Simulation summary

HSE06 predicts that F6FeK2Mg (space group C2/m) has a theoretical band gap of 3.88 eV.

PBE predicts that F2HY (space group P4/mmm) has a theoretical band gap of 4.05 eV.

PBEsol gives Al2BiLaO6 (space group Fm-3m) (lattice fixed to that of LaLuAl2O6) a theoretical band gap of 2.30 eV.

PBEsol0 gives As2PbS4 (space group Pnma) a theoretical band gap of 2.03 eV.

Experiment gives Mo2Se3Te (alloy, P63/mmc) an optical gap of 1.42 eV (1 layer, photoluminescence peak). r²SCAN+D3(BJ) predicts that Mo2Se3Te (space group P3m1) (ordering with P3m1 symmetry, 24% of pairs unlike) has a theoretical band gap of 0.75 eV.

HSE06@PBE gives an atomically thin sheet of BiGeSbTe4 (uniaxial strain of +1.5% parallel to the shortest primitive vector) a theoretical band gap of 0.67 eV.

HSE06 predicts that BiLi2O6V (space group R3) (lattice fixed to that of Li2NbBiO6) has a theoretical band gap of 2.40 eV.

HSE06@PBE gives TeMoO6 (space group P4/mbm) (at 15 GPa) a theoretical band gap of 2.41 eV.